compound  symmetry  system  functional  remark  result  lab value
orthorhombic intermetallic Ag2InSn  Cmmm, #65  -  DFT (PBEsol)  doubtful  electronic density of states near the Fermi level (within about 0.2 eV) 0.305 states/eV per atom  -
cassiterite (tin dioxide)  -  +1.2% shear deformation between [100] and [001]  AM05  without LO-TO splitting  highest Γ-point phonon frequency 717 cm^-1  unstrained SnO2 (rutile, P42/mnm): highest zone-centre phonon = 776 cm⁻¹ (single crystal, B2g, Raman)
monoclinic lithium antimonide LiSb2  P2_1/m, #11  keeping the MgSb2 lattice  PBE+D3  doubtful  electronic density of states near the Fermi level (within about 0.2 eV) 0.359 states/eV per atom  -
orthorhombic Hf2S3Se  Imm2, #44  -  MACE-MPA-0 (machine-learned potential)  -  Voigt–Reuss–Hill shear modulus 24.24 GPa; modulus of elasticity (Hill average) 59.77 GPa; polycrystalline Poisson's ratio ν (Hill average) 0.233; longitudinal wave velocity of the polycrystalline aggregate 3.375 km s⁻¹; aggregate shear-wave velocity VS 1.992 km s⁻¹; Debye characteristic temperature from elastic data 227.5 K  -
trigonal indium aluminum nitride InAlN2  P3m1, #156  +2.25% axial strain in the [1-100] direction  DFT (PBEsol)  -  V/N 13.0 Å3/atom  -
trigonal lead cadmium telluride PbCdTe2  P3m1, #156  -  vdW-DF-cx  -  conduction-band effective mass 0.31 m0  -
AgCrS2  C2/m  -1.2% biaxial strain in the (001) plane  DFT (PBEsol)  -  maximum atom-resolved spin moment 2.583 μB; strain energy 2.754 meV/atom; avg. in-plane stress (+ = tension) -1.938 GPa  AgCrS2 (R3m): ordered moment = 2.66 μB (for Cr, at 1.5 K, by neutron diffraction, on a powder)
rhombohedral InGaScAlSe6  R3, #146  -  WC  doubtful  conduction-band effective mass 0.15 m0  -
rhombohedral sodium bismuth fluoride  R-3m, #166  -  PET-MAD-S 1.6+D3(BJ) (machine-learned potential)  -  V/N 14.7 Å3/atom  -
tetragonal indium monotelluride  I4/mcm, #140  -  DFT (PBEsol)  -  a-axis length 8.294 Å; cell parameter along the c axis 7.083 Å; ρ 6.609 g/cm3; average nearest-neighbour interatomic distance 3.001 Å  a = 8.444, c = 7.136 Å (B37), density = 6.29 g/cm³ (298 K)
WMoS2Se2  -  sheet  GFN1-xTB (tight binding)  -  calculated Eg 1.70 eV  -
orthorhombic CdMgSSe  Pmm2, #25  -  DFT (PBEsol)  -  enthalpy of formation -0.95 eV/atom  -
rhombohedral STO  R3m, #160  -  DFT-LDA  without LO-TO splitting  highest Γ-point phonon frequency 558 cm^-1  SrTiO3 (cubic perovskite, Pm-3m): highest zone-centre phonon = 546.1 cm⁻¹ (single crystal, 300 K, FTIR reflectivity)
triclinic scandium indium gallium oxide Sc2InGaO6  P1, #1  ordering with P1 symmetry, 50% of pairs unlike  SevenNet-0 (machine-learned potential)  -  V/N 12.4 Å3/atom  -
trigonal NbMoS3Se  P3m1, #156  -0.5% axial strain in the [1-100] direction  PBE+D3(BJ)  -  electronic density of states near the Fermi level (within about 0.2 eV) 0.451 states/eV per atom; strain energy 0.312 meV/atom; σ (uniaxial, tension positive) -0.888 GPa  -
ErVO4  I-4m2  -  PET-OMat-S (machine-learned potential)  without LO-TO splitting  highest Γ-point phonon frequency 680 cm^-1  ErVO4 (I41/amd): highest zone-centre phonon = 890 cm⁻¹ (Raman)
ZrTiS6  -  sheet, +4.5% biaxial strain in its plane  HSE06 hybrid DFT  doubtful  E_vac − E_CBM 4.82 eV  -
orthorhombic iron nickel boride FeNiB  Ima2, #46  (001)-plane biaxial strain: +1.2%  PET-OMat-S (machine-learned potential)  -  V/N 9.0 Å3/atom  -
rhombohedral In3Al2As4P  R3m, #160  -  DFT (PBE)  doubtful: the gap is so narrow that the bands may be inverted  conduction-band effective mass 0.03 m0  -
rhombohedral tin zinc sulfide SnZnS2  R3m, #160  -  rev-vdW-DF2  doubtful  conduction-band effective mass 0.46 m0  -
Pb2BiNbO6  P4/mmm  -  revTPSS  -  electronic density of states near the Fermi level (within about 0.2 eV) 0.202 states/eV per atom  -
rhombohedral nickel manganese tin oxide NiMn2SnO6  R3, #146  +3% biaxial strain parallel to (0001), zero out-of-plane strain  DFT (PBE)  doubtful  strain energy 22.32 meV/atom  -
rock-salt yttrium arsenide  -  -  BLYP  -  electronic density of states near the Fermi level (within about 0.2 eV) 0.093 states/eV per atom; Voigt–Reuss–Hill shear modulus 49.14 GPa; modulus of elasticity (Hill average) 119.6 GPa; c11 156.7 GPa; c12 27.20 GPa; c44 40.80 GPa  -
CoNiCu  Imm2  -1.5% biaxial strain in the (100) plane  DFT (PBEsol)  -  maximum first-shell Cu–neighbour separation r_max 2.489 Å; lattice strain Δd/d0 of the (100) planes 1.211 %  -